Calculated properties

RbDySe2 in R-3m, (10-17) slab; r²SCAN+rVV10; γ_surf 0.5 J/m²
kyanite-type Al2GeO5; HSE06 hybrid DFT; enthalpy of formation -2.6 eV per atom
Fe8Ga in C2/m, (331) slab; r2SCAN meta-GGA; WF 4.1 eV
Sr2SnO4 in Cmce; r²SCANh; calculated VBM–CBM gap 4.6 eV [experiment: optical gap = 4.6 eV (roughly, at an unstated temperature, by optical absorption)]
tetragonal SrTiO3 in I4/mcm; r2SCAN meta-GGA; enthalpy of formation -3.5 eV per atom [experiment: SrTiO3 (Pm-3m): formation enthalpy = -398.9 kcal/mol]
Hf3B5Bi in P-6m2; DFT (PBEsol); enthalpy of formation -0.9 eV per atom
ZnBeS2 in Pmc21; r²SCAN, without spin-orbit coupling, over all directions; electron effective mass 0.43 m_0
Sb2Se3 in P21/c; HSE06+D3; magnetic moment per atom 0.0 Bohr magnetons per atom
Ti2WZn in Fm-3m; r2SCAN meta-GGA; density 9.21 g cm⁻³; energy above the lowest-energy combination of other phases 78 meV/atom; E_coh per atom 4.79 eV per atom; Fermi-level density of states 0.94 per eV per atom
Zr2NbCo4Ge2Si2 in Immm; r2SCAN meta-GGA; largest local moment 0.86 Bohr magnetons; saturation magnetic polarisation J_s 0.21 T; absolute spin polarisation at the Fermi level 61 %; energy advantage of parallel spin alignment over the best alternative arrangement 14 meV per magnetic atom
WRh3 in P63/mmc, (30-31) slab; r2SCAN meta-GGA; γ_surf 2.8 J/m²
CuGe2BP4 in I-4; HSE06 hybrid DFT; calculated E_g (direct) 0.89 eV; calculated E_g^SOC 0.74 eV
Pd6Au3H in Pmmn; r2SCAN meta-GGA; enthalpy of formation 0.0 eV per atom
V2Ag6C in R-3m, (0001) slab; r2SCAN meta-GGA; WF 4.3 eV
Sc7Hf12TiMo4N24 in C2; r2SCAN meta-GGA; volume per atom 11 Å³/atom
Sr2MgCdAs2Se in R3m, start: r²SCAN; G₀W₀@r²SCAN; smallest direct quasiparticle gap from G0W0 on top of r2SCAN 1.92 eV; energy of the minimum direct gap above E_g in r²SCAN-based G₀W₀ 0.00 eV
ThGeO4 in I41/a, (110) slab; r2SCAN meta-GGA; γ_surf 1.2 J/m²
HgAuTeI in Pmma, (112) surface; r²SCAN+rVV10 (remark: perhaps lowered by a distortion); γ_surf 0.3 J/m²
Zn4In3Al3Sb2N12 in P1; r²SCAN+rVV10; density 5.98 g cm⁻³; energy above the lowest-energy combination of other phases 47 meV/atom; E_coh per atom 4.16 eV per atom
Mo2Co3Si in P63/mmc, (11-22) slab; RPBE (remark: on (11−22), with the saddle 0.08 eV below the gas); DFT-RPBE N2 dissociation barrier starting from the gas-phase molecule 0.00 eV
olivine-type Ca2SnS4; r²SCAN+rVV10; magnetic moment per atom 0.0 Bohr magnetons per atom
Cu4S3 in P21212, (001) surface; r2SCAN meta-GGA; γ_surf 0.5 J/m²
GaAlP2 in P-4m2; a search for surface states (r²SCAN) (remark: may differ on a face or cut of like energy); calculated total extent of surface states into the band gap 0.46 eV; calculated energy by which filled surface states extend into the bandgap 0.00 eV; calculated band gap narrowing due to unoccupied surface states 0.46 eV
Ca2Hf7O16 in P-31c, (2-1-12) slab; r2SCAN meta-GGA; γ_surf 1.0 J/m²
Mn8Co13Sb8 in R3m, elements: metals; r2SCAN meta-GGA; formation energy of the most stable exchange antisite pair 1.05 eV
AcB2C in R-3m, (11-23) surface; r2SCAN meta-GGA; WF 2.4 eV
α-GeSe in Pnma, (201) surface; r²SCAN+D4; γ_surf 0.3 J/m²
B4O3N2 in P31m; r2SCAN meta-GGA; volume per atom 10 Å³/atom
Ca2Ni8CSb4 in I-42m, NM calculation; r2SCAN meta-GGA; calculated VBM–CBM gap 0.0 eV
pyrochlore Mn2Sc2O7, (211) slab; r2SCAN meta-GGA; γ_surf 2.0 J/m²
Zr6O11 in Pmm2; HSE06 hybrid DFT; calculated E_g (direct) 1.67 eV; calculated E_g^SOC 1.15 eV
I-Cu2WS4; rev-vdW-DF2; enthalpy of formation -0.5 eV per atom